Simulation summary

Within r2SCAN + spin-orbit coupling, YPd2Si2 (space group I4/mmm) (remark: not checked against measurements) is found to have an e-ph coupling constant of 0.383, an electron–phonon transport coupling parameter λtr for current along a of 0.437, a transport electron-phonon coupling constant λtr along c of 0.383 and an ω_log of 16.9 meV. Within PBEsol, rock-salt YS (space group Fm-3m) (remark: not checked against measurements) is found to have an e-ph coupling constant of 0.591, a transport electron-phonon coupling constant λtr of 0.808 and an ω_log of 16.0 meV. Within r²SCAN, YNi2Si2 (space group I4/mmm) (remark: not checked against measurements) is found to have an e-ph coupling constant of 0.396, an electron–phonon transport coupling parameter λtr for current along a of 0.459, a transport electron-phonon coupling constant λtr along c of 0.424 and an ω_log of 21.0 meV. Within r2SCAN + spin-orbit coupling, SrNi3Ge2 (space group P6_3/mmc) (remark: not checked against measurements) is found to have an e-ph coupling constant of 0.252, an electron–phonon transport coupling parameter λtr for current along a of 0.266, a transport electron-phonon coupling constant λtr along c of 0.267 and an ω_log of 13.2 meV. YRu2Si2 (space group I4/mmm) was studied in r2SCAN + spin-orbit coupling (remark: not checked against measurements), where its e-ph coupling constant equals 0.289, its electron–phonon transport coupling parameter λtr for current along a equals 0.302, its transport electron-phonon coupling constant λtr along c equals 0.308 and its ω_log equals 21.3 meV. Within PBEsol, LiIrIn2 (space group Fm-3m) (remark: not checked against measurements) is found to have an e-ph coupling constant of 0.381, a transport electron-phonon coupling constant λtr of 0.368 and an ω_log of 10.0 meV. ordered Mg0.5Cd0.5Ag (space group Fm-3m) was studied in r²SCAN (remark: not checked against measurements), where its e-ph coupling constant equals 0.287, its transport electron-phonon coupling constant λtr equals 0.293 and its ω_log equals 9.47 meV. Within RPBE, Cu3Au-type Mg3In (remark: not checked against measurements) is found to have an e-ph coupling constant of 0.403, a transport electron-phonon coupling constant λtr of 0.347 and an ω_log of 12.6 meV. Within PBEsol, Cu3Ti-type Cu3Sn (in the setting with a < b) (remark: not checked against measurements) is found to have an e-ph coupling constant of 0.266, an electron–phonon transport coupling parameter λtr for current along a of 0.267, a λtr (∥ b) of 0.288, a transport electron-phonon coupling constant λtr along c of 0.302 and an ω_log of 12.5 meV. Heusler MgNi2Sn was studied in PBEsol (remark: not checked against measurements), where its e-ph coupling constant equals 0.316, its transport electron-phonon coupling constant λtr equals 0.357 and its ω_log equals 12.9 meV. Within r2SCAN + spin-orbit coupling, ScOs2 (space group P63/mmc) (remark: not checked against measurements) is found to have an e-ph coupling constant of 1.11, an electron–phonon transport coupling parameter λtr for current along a of 1.07, a transport electron-phonon coupling constant λtr along c of 1.10 and an ω_log of 13.8 meV. In experiments on it, the electron–phonon coupling constant is 0.64 (hexagonal Laves C14, MgZn2-type, by McMillan's formula, heat capacity with McMillan inversion). A15 Mo3Al (space group Pm-3n) was studied in RPBE (remark: not checked against measurements), where its e-ph coupling constant equals 0.326, its transport electron-phonon coupling constant λtr equals 0.335 and its ω_log equals 23.4 meV.